Calculated properties

| Formula | Space group | System | Method | Result | measured |
|---|---|---|---|---|---|
| orthorhombic Mg1 Pb2 S2 Se1 | #71 | - | DFT (r2SCAN) | cell parameter a 4.042 Å; b lattice parameter 5.852 Å; length of lattice vector c 12.46 Å; theoretical density 6.554 g/cm³; nearest-neighbor distance averaged over all atoms 2.812 Å | - |
| orthorhombic Mo2 Si4 Ta1 Ti1 | #25 | [010] axis strained uniaxially by +1.5% | DFT (r2SCAN) | cell parameter a 3.091 Å; b lattice parameter 8.085 Å; length of lattice vector c 4.768 Å; theoretical density 7.428 g/cm³; nearest-neighbor distance averaged over all atoms 2.605 Å; minimum distance from Si to its nearest neighbors 2.572 Å | - |
| monoclinic ordered Sr₂AsCl₀.₅Br₀.₅ | #10 | - | DFT (r2SCAN) | cell parameter a 7.718 Å; b lattice parameter 4.534 Å; length of lattice vector c 7.853 Å; theoretical density 3.955 g/cm³; nearest-neighbor distance averaged over all atoms 3.120 Å; conventional unit cell angle β 109.8 degrees | - |
| Cd3S2Se | Imm2 | - | DFT (r2SCAN) | cell parameter a 4.215 Å; b lattice parameter 12.65 Å; length of lattice vector c 5.959 Å; theoretical density 5.019 g/cm³; nearest-neighbor distance averaged over all atoms 2.562 Å | - |
| rhombohedral Mg1 Se2 | #166 | under biaxial strain of +3.6% in the (0001) plane | hybrid DFT (HSE06) | cell parameter a 4.335 Å; length of lattice vector c 14.51 Å; theoretical density 3.844 g/cm³; nearest-neighbor distance averaged over all atoms 2.511 Å; minimum distance from Se to its nearest neighbors 2.372 Å; maximum first-shell bond length around selenium 2.372 Å | - |
| trigonal Ca2 O3 Sr1 | #164 | under 3 GPa | DFT (r2SCAN) | cell parameter a 3.443 Å; length of lattice vector c 8.463 Å; theoretical density 4.123 g/cm³; nearest-neighbor distance averaged over all atoms 2.421 Å; minimum distance from Ca to its nearest neighbors 2.404 Å; maximum first-shell bond length around calcium 2.404 Å | - |
| rhombohedral Hf1 O3 Zn1 | #161 | - | DFT (r2SCAN) | cell parameter a 5.282 Å; length of lattice vector c 14.33 Å; theoretical density 8.399 g/cm³; nearest-neighbor distance averaged over all atoms 2.002 Å; O–neighbour distance averaged over the 4 closest atoms 2.139 Å | - |
| trigonal As2 Ca1 La1 Pd2 | #164 | - | DFT (r2SCAN) | cell parameter a 4.313 Å; length of lattice vector c 8.151 Å; theoretical density 6.851 g/cm³; nearest-neighbor distance averaged over all atoms 2.724 Å | - |
| orthorhombic Ag1 Al1 Zr2 | #65 | - | DFT (r2SCAN) | cell parameter a 4.327 Å; b lattice parameter 4.330 Å; length of lattice vector c 8.267 Å; theoretical density 6.805 g/cm³; nearest-neighbor distance averaged over all atoms 2.976 Å; Al–neighbour distance averaged over the 12 closest atoms 2.993 Å | - |
| monoclinic Cd1 Cu2 S2 Si1 Te2 | #5 | - | hybrid DFT (HSE06) | cell parameter a 12.36 Å; b lattice parameter 5.824 Å; length of lattice vector c 5.810 Å; theoretical density 5.178 g/cm³; nearest-neighbor distance averaged over all atoms 2.348 Å; conventional unit cell angle β 115.8 degrees | - |
| tetragonal Al1 Au1 Ta2 | #123 | - | DFT (r2SCAN) | cell parameter a 2.859 Å; length of lattice vector c 8.214 Å; theoretical density 14.49 g/cm³; nearest-neighbor distance averaged over all atoms 2.823 Å | - |
| Hf3ZrC2S2 | P3m1 | - | DFT (r2SCAN) | cell parameter a 3.390 Å; length of lattice vector c 12.07 Å; theoretical density 9.881 g/cm³; nearest-neighbor distance averaged over all atoms 2.384 Å | - |
| tetragonal ordered Ga₀.₄Al₀.₆N | #139 | under 2 GPa | DFT (r2SCAN) | cell parameter a 2.903 Å; length of lattice vector c 20.55 Å; theoretical density 5.570 g/cm³; nearest-neighbor distance averaged over all atoms 2.031 Å; minimum distance from N to its nearest neighbors 1.997 Å; maximum first-shell bond length around nitrogen 2.076 Å | - |
| HfPt4Se9Te | P3m1 | +2.4% biaxial strain in the (0001) plane | r2SCAN+D3(BJ) | cell parameter a 3.835 Å; length of lattice vector c 26.51 Å; theoretical density 8.838 g/cm³; nearest-neighbor distance averaged over all atoms 2.577 Å; minimum distance from Te to its nearest neighbors 2.875 Å; maximum first-shell bond length around tellurium 2.875 Å | - |
| rhombohedral Cd3 Se7 Zn4 | #146 | - | hybrid DFT (HSE06) | cell parameter a 11.01 Å; length of lattice vector c 10.21 Å; theoretical density 5.358 g/cm³; nearest-neighbor distance averaged over all atoms 2.508 Å | - |
| hexagonal In1 Ti5 | #187 | under 10 GPa | DFT (r2SCAN) | cell parameter a 2.920 Å; length of lattice vector c 13.67 Å; theoretical density 5.829 g/cm³; nearest-neighbor distance averaged over all atoms 2.790 Å; ⟨d⟩ from the In site to its 12 NNs 2.932 Å | - |
| InSiTe3 | P-31m | -1.6% uniaxial strain along [1-100] | HSE06+D3 | cell parameter a 6.974 Å; length of lattice vector c 7.323 Å; theoretical density 5.604 g/cm³; nearest-neighbor distance averaged over all atoms 2.554 Å; minimum distance from In to its nearest neighbors 2.975 Å; maximum first-shell bond length around indium 3.009 Å | - |
| MgZn2O3 | I4/mmm | -1.6% biaxial strain in the (001) plane | DFT (r2SCAN) | cell parameter a 2.960 Å; length of lattice vector c 12.96 Å; theoretical density 5.939 g/cm³; nearest-neighbor distance averaged over all atoms 2.093 Å; minimum distance from Zn to its nearest neighbors 2.093 Å; maximum first-shell bond length around zinc 2.183 Å | - |
| cubic Co1 Mn2 Sn1 | #216 | under biaxial strain of +1% in the (111) plane | DFT (r2SCAN) | cell parameter a 6.232 Å; theoretical density 7.893 g/cm³; nearest-neighbor distance averaged over all atoms 2.657 Å; minimum distance from Sn to its nearest neighbors 2.674 Å; maximum first-shell bond length around tin 2.707 Å; perpendicular strain ε_⊥ along the (111) normal -0.659 % | unstrained Co1 Mn2 Sn1 (F-43m): a = 6.059 Å (polycrystal, powder XRD) |
| monoclinic Au2 Ga2 La1 Sc1 | #12 | - | DFT (r2SCAN) | cell parameter a 7.753 Å; b lattice parameter 4.467 Å; length of lattice vector c 7.287 Å; theoretical density 9.438 g/cm³; nearest-neighbor distance averaged over all atoms 2.776 Å; La–neighbour distance averaged over the 14 closest atoms 3.414 Å | - |
| IrB3 | P-6m2 | - | DFT (r2SCAN) | cell parameter a 2.917 Å; length of lattice vector c 4.614 Å; theoretical density 10.97 g/cm³; nearest-neighbor distance averaged over all atoms 1.825 Å | - |
| trigonal S4 Se2 Sn2 Zr1 | #156 | under 3 GPa | r2SCAN+D3(BJ) | cell parameter a 3.669 Å; length of lattice vector c 17.07 Å; theoretical density 5.132 g/cm³; nearest-neighbor distance averaged over all atoms 2.581 Å; minimum distance from Zr to its nearest neighbors 2.539 Å; maximum first-shell bond length around zirconium 2.672 Å | - |
| rhombohedral Au1 H2 Li1 | #166 | [0001] axis strained uniaxially by -3% | DFT (r2SCAN) | cell parameter a 3.232 Å; length of lattice vector c 13.87 Å; theoretical density 8.177 g/cm³; nearest-neighbor distance averaged over all atoms 1.724 Å; minimum distance from H to its nearest neighbors 1.637 Å; maximum first-shell bond length around hydrogen 1.637 Å | - |
| tetragonal ordered Ba₀.₅Ca₁.₅Zn | #99 | - | DFT (r2SCAN) | cell parameter a 3.795 Å; length of lattice vector c 13.75 Å; theoretical density 3.256 g/cm³; nearest-neighbor distance averaged over all atoms 3.221 Å; Zn–neighbour distance averaged over the 8 closest atoms 3.249 Å | - |